First-principles data

Formula; Symmetry; System; Functional; Remark; Result; observed
cadmium mercury zinc selenide (CdHg3Zn2Se6); P3m1; lattice parameters set to CdHg3Zn2S6 values; HSE06; -; computed smallest direct gap 0.874 eV; -
B3As2Sb; I-4m2; -; PET-OMAD-S (machine-learned potential); -; volume 15 Å³/atom; -
K3Bi3TeS2Se3; Cm; -; PBEsol; -; bulk modulus 35 GPa; -
ordered AlSb0.6As0.4; Cm; +1.5% (001) biaxial strain; SevenNet-0 (machine-learned potential); -; "energy relative to the unstrained cell 2.902 meV/atom; mean in-plane stress, positive in tension 1.134 GPa"; -
K2HSBr; P2_1/m; -; PET-MAD-S 1.6 (machine-learned potential); -; bulk modulus 16 GPa; -
ordered HgSe0.6Te0.4; Imm2; -; SevenNet-0+D3(BJ) (machine-learned potential); -; volume 32 Å³/atom; -
CsSbSe2; R3m; -; PBEsol; -; volume 32 Å³/atom; CsSbSe2 (P21/c): volume 35.65 Å³/atom (diffraction)
Pt-Ag-Au compound PtAg2Au; P4/mmm; -; RPA@r2SCAN; doubtful: the cell and its end members may not have kept one structure; energy of mixing from PtAg3 and PtAu3 in the Pm-3m structure -32.62 meV/atom; -